Simulation summary

According to PBE+U, B3 Fe1 Li3 O7 (P-1, no. 2) has a magnetic moment per atom of 0.00 μ_B/atom.

Measurements on unstrained AlSb (F-43m) find a band gap of 1.6 eV. At the GW (G₀W₀@PBE) level, cubic AlSb (+3% (111) biaxial strain) shows a theoretical E_gap of 1.14 eV.

At the SCAN level, In2Al4N5Sb (P3m1) (at 2 GPa) shows a theoretical E_gap of 0.00 eV.

In experiments on W (Im-3m), the volume is 15.85 Å³/atom (298 K, diffraction). At the DFT (PBE) level, W (Im-3m) shows a V/N of 16.1 Å³/atom.

According to DFT-LDA, HfTiO4 (I-4m2) has a theoretical minimum direct energy gap of 2.505 eV.

At the rev-vdW-DF2 level, Mo1 Se1 Te1 (Pmmn, no. 59) shows a density ρ of 7.248 g/cm³, a ⟨dNN⟩ of 2.603 Å, a lattice parameter a of 3.419 Å, a lattice constant b of 13.72 Å and a lattice constant c of 5.911 Å.

At the DFT-LDA level, Co1 H3 Zr1 (Cmcm, no. 63) (remark: doubtful) shows a magnetic moment per atom of 0.01 μ_B/atom.

According to DFT (PBE), Cu2 Ta1 Zr1 (P4mm, no. 99) (P = 2 GPa) has a theoretical E_gap of 0.00 eV.